At the optB88-vdW level, cubic perovskite SrCoO3 ((001) in-plane biaxial strain of -2.4%) shows a total magnetic moment per atom of 0.51 μB/atom. Measurements on unstrained SrCoO3 (cubic perovskite, Pm-3m) find a saturation moment per atom of 0.5 μB.
According to GGA-PBEsol, GeSi3O8 in C2 (-0.8% biaxial strain in the (100) plane) has a maximum distance from Ge to its first-shell neighbors of 1.743 Å and a strain perpendicular to the (100) plane of 0.054 %.
According to LDA, TiTaNb5Ru7 intermetallic in Amm2, #38 (remark: doubtful: it includes the strain energy of another functional's geometry) has a formation energy per atom of -0.25 eV atom⁻¹.
At the HSE06@PBE level, lead hafnium tin oxide (Pb2HfSnO6) in Pmm2, #25 ((010) in-plane biaxial strain of -1%) shows a computed energy gap of 3.95 eV.
At the GGA-PBE level, lithium copper mercury iodide (LiCuHgI4) in P222, #16 shows a bulk elastic modulus of 13 GPa.
According to Stillinger-Weber (force field), ordered Cd0.5Zn0.5S0.5Se0.5 in Pmm2, #25 (+2% (010) biaxial strain, out-of-plane dimension fixed) has an E(ε) − E(0) of 9.552 meV per atom and a mean in-plane stress (negative in compression) of 3.129 GPa.
According to rSCAN, Zr3GeO8 in Pmmm, #47 (remark: doubtful: it includes the strain energy of another functional's geometry) has a formation energy per atom of -3.05 eV atom⁻¹.
According to GFN1-xTB (tight binding), Ge5Si7 in Pmm2, #25 has a lowest zone-centre optic mode frequency (negative when imaginary) of 58.73 cm-1.
At the r²SCAN level, AgInSn intermetallic in Cm, #8 shows a DOS near EF (about ±0.2 eV) of 0.400 states/eV per atom.
At the BLYP level, yttrium copper selenide (YCuSe2) in P2_1/c, #14 shows a directionally averaged hole effective mass (harmonic mean) of 0.321 m₀.
At the r²SCAN level, potassium nickel fluoride (KNiF3) in P4/mmm, #123 (at p = 1.5 GPa) shows a maximum site-projected spin moment of 1.763 Bohr magnetons. When KNiF3 (perovskite, Pm-3m) at ambient pressure is measured, the ordered moment is 2.2 μB (for Ni).
According to GGA-PBE, LaY intermetallic in P-6m2, #187 has a DOS near EF (about ±0.2 eV) of 1.688 states/eV per atom and a Fermi-surface average of vF of 2.947 10⁵ m/s.
According to GGA-PBE, scandium vanadium germanide (ScVGe4) in F222, #22 ((010) in-plane biaxial strain of +0.5%) has a V/N of 16.7 Å^3/atom.
According to PBE+D3(BJ), W3MoSe8 in Imm2 (-1.5% biaxial strain in the (010) plane) has a V/N of 19.4 Å^3/atom.
At the GGA-PBE level, SnCdF4 in R-3m shows a static relative permittivity of 45.4.
According to SevenNet-l3i5 (machine-learned potential), platinum nickel germanide (PtNiGe) in I-4m2, #119 has a formation energy per atom of -0.29 eV atom⁻¹.
According to r²SCAN+rVV10, Ag2PbAsI in P3m1 has a V/N of 27.4 Å^3/atom.
According to PET-OMat-S (machine-learned potential), barium tin sulfide (BaSnS3) in P6_3/mmc, #194 has a V/N of 26.8 Å^3/atom.
According to LDA, NiAs-type NbS has a DOS near EF (about ±0.2 eV) of 0.635 states/eV per atom and a Fermi-surface average of vF of 5.298 10⁵ m/s.
According to PET-MAD-S 1.6 (machine-learned potential), indium beryllium nitride (InBeN) in Cmce, #64 has a VRH shear modulus G of 43.64 GPa and a polycrystalline Young's modulus (Hill) of 107.9 GPa.
According to r²SCAN, ZrTiSe4 in I-4m2 (+3% uniaxial strain along [100]) (remark: doubtful) has a DOS near EF (about ±0.2 eV) of 0.117 states/eV per atom.
According to PET-OMAD-S (machine-learned potential), PtCu6 intermetallic in R-3m, #166 (at p = 2.5 GPa) has a V/N of 11.9 Å^3/atom.
According to MACE-MPA-0+D3(BJ) (machine-learned potential), Ag2Bi2SO3 in Imm2 has a V/N of 18.1 Å^3/atom.
At the GGA-PBE level, titanium tantalum carbide (TiTaC2) in R-3m, #166 (remark: doubtful: it includes the strain energy of another functional's geometry) shows a formation energy per atom of -0.82 eV atom⁻¹.